We ran SevenNet-0 (machine-learned potential) on Rb₂Sn₂O₅ (space group No. 123) and found that its elastic constant C44 is 32.45 GPa, its Poisson's ratio (Hill average) is 0.286, its longitudinal speed of sound in a polycrystal is 4.887 km/s, its transverse speed of sound in a polycrystal is 2.677 km/s and its elastic Debye temperature is 345.9 K.

We ran PBE+D3(BJ) on Pt₃S₂Se₄ (space group No. 164) (+0.75% uniaxial strain along [11-20]) and found that its volume is 19.0 Å³ per atom.

We ran SevenNet-l3i5 (machine-learned potential) on MnPtNi₂ (space group No. 47) (remark: not the ground state) and found that its energy of formation is -0.09 eV per atom.

When La₂TiCoO₆ (space group No. 225) is calculated with SevenNet-l3i5 (machine-learned potential), the volume is 12.3 Å³ per atom.

We ran GGA-PBE on V₃ReS₈ (space group No. 25) and found that its computed band gap is 0.00 eV.

We ran PBE+D3(BJ) on TaMoS₂Se₂ (space group No. 156) and found that its density of states within about 0.2 eV of the Fermi level is 0.430 states/eV per atom.

When NiPdSi2 (space group Pmn21) is calculated with GGA-PBE, the density is 6.701 g/cm³, the mean distance to the nearest neighbour is 2.358 Å, the lattice constant a is 3.409 Å, the lattice constant b is 5.433 Å, the lattice constant c is 5.921 Å and the mean distance from the Ni site to its 10 nearest neighbours is 2.590 Å.

We ran GGA-PBEsol on K₂S₂O₄ClF (space group No. 6) (-2% uniaxial strain along [100]) and found that its longest distance from Cl to its first shell of neighbours is 2.551 Å and its mean transverse strain is 0.503 %.

We ran PBEsol+D3 on KBaI₃ (space group No. 148) (remark: doubtful: it includes the strain energy of another functional's geometry) and found that its energy relative to the P4/mbm structure is -53.73 meV/atom.

When SbTe (space group No. 225) is calculated with PET-OMAD-S (machine-learned potential), the energy of formation is -0.01 eV per atom.

When AlPO4 (space group I-4) (+2.4% uniaxial strain along [110]) is calculated with GLLB-SC, the hole mass (harmonic mean over directions) is 4.189 m_e.

We ran GW (G0W0@LDA) on ordered Mg₀.₅Hg₀.₅I₂ (space group No. 115) (+1.5% biaxial strain in the (001) plane, other dimensions held) and found that its computed band gap is 2.90 eV.

When BaPb₃S₂Se₂ (space group No. 166) is calculated with GGA-PBEsol (remark: doubtful), the hole mass (harmonic mean over directions) is 0.323 m_e.

When Zn2SnGeN4 (space group Pc) (+1.5% uniaxial strain along [001]) is calculated with GGA-PBE, the energy relative to the unstrained cell is 1.790 meV/atom and the uniaxial stress, positive in tension is 3.083 GPa.

We ran revPBE on ordered Ge₁.₅Si₁.₅N₄ (space group No. 146) (remark: doubtful) and found that its hole mass (harmonic mean over directions) is 1.496 m_e.

We ran PBE+U on Eu₄SrSe₅ (space group No. 12) and found that its net moment is 2.80 μB per atom.

We ran vdW-DF-cx on CdSnO₂ (space group No. 99) (remark: without LO-TO splitting) and found that its top optical phonon is 466 cm⁻¹.

We ran r²SCAN on PbCu2O3 (space group Cmmm) and found that its density is 7.735 g/cm³, its mean distance to the nearest neighbour is 2.027 Å, its lattice constant a is 3.914 Å, its lattice constant b is 11.63 Å, its lattice constant c is 3.606 Å and its mean distance from the Cu site to its 4 nearest neighbours is 1.931 Å.

We ran GGA-PBEsol on Hf3ZrO8 (space group I-42m) (+1% uniaxial strain along [001]) and found that its lattice constant a is 5.030 Å, its lattice constant c is 10.39 Å, its density is 9.536 g/cm³, its mean distance to the nearest neighbour is 2.055 Å, its shortest distance from Hf to its first shell of neighbours is 2.050 Å and its longest distance from Hf to its first shell of neighbours is 2.055 Å.

When CuMnO₂ (space group No. 12) (+5.4% shear strain between [001] and [010]) is calculated with GGA-PBEsol (remark: not the ground state), the density of states within about 0.2 eV of the Fermi level is 0.111 states/eV per atom, the spin polarisation near the Fermi level is 40.03 %, the largest spin moment on one atom is 3.630 μB, the energy relative to the unstrained cell is 3.043 meV/atom and the shear stress is 1.595 GPa. Experiment gives CuMnO2 (C2/m) an ordered moment of 3.03 μB (for Mn, roughly, at 4 K, by neutron diffraction, on a powder).

When NaTiSSe (space group No. 25) is calculated with SevenNet-0 (machine-learned potential), the volume is 26.9 Å³ per atom.

When ordered ZnS₀.₅Te₀.₅ (space group No. 156) is calculated with HSE06@PBE, the computed band gap is 1.21 eV. Experimentally, ZnS0.5Te0.5 (alloy) has a band gap of 2.36 eV.

When face-centered cubic elemental silver is calculated with GGA-PBEsol, the density of states within about 0.2 eV of the Fermi level is 0.263 states/eV per atom, the mean Fermi velocity is 14.16 10⁵ m/s, the shear modulus (Hill average) is 35.66 GPa, the Young's modulus (Hill average) is 97.33 GPa, the elastic constant C11 is 145.0 GPa and the elastic constant C12 is 107.0 GPa. In experiments on it, the shear modulus is 27 GPa (approximate), the Young's modulus is 75.8 GPa (fcc, average), the C11 is 124 GPa (A1, single crystal, 298 K, adiabatic) and the C12 is 89.4 GPa (single crystal).

When KNiAs₃O₉ (space group No. 188) is calculated with PBE+U, the lattice constant a is 7.018 Å and the lattice constant c is 10.30 Å.